Q: What does DFT (r2SCAN) give for the (100) facet of V8 W1 (I4/mmm, No. 139) (8.9 Å film)?
A: The work function is 3.74 eV.

Q: What does DFT (PBEsol) give for the (010) surface of TiPd (P21/m) (9.0 Å film)?
A: The density of states within about 0.2 eV of the Fermi level is 1.423 states/eV per atom.

Q: What does DFT (PBEsol) give for H6 Sr1 Te1 (C2/m, No. 12) (remark: doubtful)?
A: The volume is 20.5 Å³/atom.

Task: estimate the SCAN+rVV10 result for a neutral As-on-Sb antisite (site 2 of 4) in Ga7BAs4Sb4 (P1) (32-atom cell, from the pure elements) (remark: doubtful: it includes the strain energy of another functional's geometry).
Answer: formation energy -0.34 eV

Task: estimate the DFT (r2SCAN) result for iridium substituting for cobalt (Ir_{Co}) in Co1 Ti4 (I4/m, No. 87) (1 in 5).
Answer: substitution energy -1.81 eV

Task: estimate the DFT (r2SCAN) result for the (10-10) facet of N2 Sc1 Zr1 (R-3m, No. 166) (9.2 Å film).
Answer: work function 3.98 eV

Q: What does DFT (PBEsol) give for a neutral yttrium antisite on the sodium site (Y_{Na}) (site 2 of 2) in Cl6 K1 Na2 Y1 (R3, No. 146) (30-atom cell, from the pure elements)?
A: The formation energy is 1.97 eV.

Task: estimate the DFT (r2SCAN) result for arsenic substituting for oxygen (As_{O}) (site 6 of 8) in La1 N1 O2 Ti1 (P1, No. 1) (12.5% As) (remark: doubtful: the moment doesn't fit the electron count, so bands are partly filled on this k-mesh).
Answer: theoretical widest gap near the Fermi level 0.403 eV and theoretical gap between filled and empty levels 0.000 eV

Task: estimate the DFT (r2SCAN) result for a neutral tin antisite on the sodium site (Sn_{Na}) (site 2 of 2) in Cd1 Cl6 Na2 Sn1 (R3, No. 146) (30-atom cell) (remark: doubtful: the run may have ended in a false, metastable or unconverged electronic or spin state).
Answer: net spin moment of the cell 0.125 μB and largest spin moment on one atom 0.040 μB

Q: What does DFT (LDA) give for Hf6 Mn1 Sn2 (P-62m, No. 189)?
A: The density of states within about 0.4 eV of the Fermi level is 0.909 states/eV per atom.

Experimentally, VB (Cmcm) has a volume of 9.43 Å³/atom (diffraction).
Q: What does hybrid DFT (HSE06) give for vanadium monoboride (Pnma, No. 62)?
A: The volume is 8.8 Å³/atom.

Q: What does hybrid DFT (HSE06) give for the (11-20) facet of ordered Cd0.25Zn0.75Te (R3m, No. 160) (10.9 Å film)?
A: The theoretical smallest direct gap is 2.387 eV.

Q: What does MACE-MPA-0 (machine-learned potential) give for Co5Ni4Cu3 (Cm)?
A: The volume is 11.2 Å³/atom.

Task: estimate the DFT (r2SCAN) result for a neutral Ca vacancy in CaRuPd2Ga4 (R-3m) (32-atom cell).
Answer: mean outward shift of the defect site's first shell of neighbours -0.100 Å and largest shift of a host atom 0.110 Å

Q: What does rev-vdW-DF2 give for Y substituting for La in LaRhBN (P4/nmm) (1 in 8) (remark: doubtful: it includes the strain energy of another functional's geometry)?
A: The substitution energy is -0.18 eV.

Q: What does sX-LDA give for Ag4TiTe4 (I-42m)?
A: The theoretical widest gap near the Fermi level is 1.726 eV and the theoretical gap between filled and empty levels is 1.726 eV.